Simulation summary

Q: What does GGA-PBEsol give for BiCa2Sb2 (space group C2/m, no. 12)?
A: The volume is 29.5 Å³/atom.

Task: estimate the r²SCAN result for a (10-10) slab of β-Cr2N (space group P-31m, no. 162) (4.1 Å thin film).
Answer: surface energy 2.75 J/m2

As measured, MoBaO4 (I41/a) has an optical gap of 4.43 eV (at an unstated temperature, by optical absorption, on a single crystal).
Q: What does HSE06 give for an iron-on-molybdenum substitution in scheelite-type MoBaO4 (1 of 4 replaced)?
A: The calculated widest gap near the Fermi level is 3.659 eV, the calculated gap between filled and empty levels is 3.659 eV, the net spin moment of the cell is 2 μB and the largest spin moment on one atom is 1.497 μB.

Q: What does r²SCAN give for a thallium-on-potassium substitution in CuKO (space group I4/mmm, no. 139) (1 of 12 replaced)?
A: The substitution energy is 1.54 eV.

Task: estimate the GGA-PBEsol result for an arsenic-on-selenium substitution in PdSe (space group P4_2/mmc, no. 131) (2.78% As-doped).
Answer: density of states within about 0.4 eV of the Fermi level 0.448 states/eV per atom

Task: estimate the r²SCAN result for a neutral Si vacancy (next to 3 Ni and 6 Ta) in TaNiSi (space group P-62m) (27-atom cell).
Answer: mean outward shift of the defect site's first shell of neighbours -0.100 Å and largest shift of a host atom 0.212 Å

Q: What does r²SCAN give for a (0001) slab of W5Ta2 (space group R-3m, no. 166) (19.3 Å thin film)?
A: The surface energy is 3.70 J/m2.

Task: estimate the r²SCAN+SOC result for Nb2Ta5 (space group I4/mmm, no. 139).
Answer: calculated band gap 0.00 eV

Task: estimate the EV93 result for a (0001)-oriented film of Rh (about 13 Å thick, with nickel in place of the outermost rhodium).
Answer: work function 4.11 eV

Q: What does r²SCAN+SOC give for a cadmium-on-magnesium substitution (8-fold site) in CuAu5Mg4 (space group P4/mmm, no. 123) (1 of 16 replaced)?
A: The density of states within about 0.4 eV of the Fermi level is 0.265 states/eV per atom.

Q: What does LDA give for AgVTiZr3 (space group I4/mmm, no. 139) (remark: doubtful: it includes the strain energy of another functional's geometry)?
A: The energy of mixing from Zr3Ti2Ag and Zr3V2Ag in the P4/mmm structure is 19.05 meV/atom.

Task: estimate the rMS-RPBEl result for a (110)-oriented film of PtGe2 (≈11-Å-thick layer).
Answer: density of states within about 0.2 eV of the Fermi level 0.363 states/eV per atom

Task: estimate the HSE06 result for a (110) slab of CuPtCo (space group P4mm, no. 99) (5.7 Å thin film).
Answer: density of states within about 0.2 eV of the Fermi level 0.313 states/eV per atom, spin polarisation near the Fermi level -26.95 % and largest spin moment on one atom 2.439 μB

Task: estimate the r²SCAN result for Sn4PdIr2 (space group R-3m, no. 166).
Answer: density of states within about 0.4 eV of the Fermi level 0.403 states/eV per atom

Q: What does HSE06 give for the (100) surface of SrRh2SiAs (space group I4mm) (8.2 Å film)?
A: The density of states within about 0.2 eV of the Fermi level is 0.398 states/eV per atom.

Q: What does optB86b-vdW give for a neutral vacancy on the bromine sublattice (4-fold site) in SnNa2Br4 (space group Cmmm, no. 65) (vs. pure elements, 28 atoms/cell) (remark: doubtful: it includes the strain energy of another functional's geometry)?
A: The defect formation energy is 3.21 eV.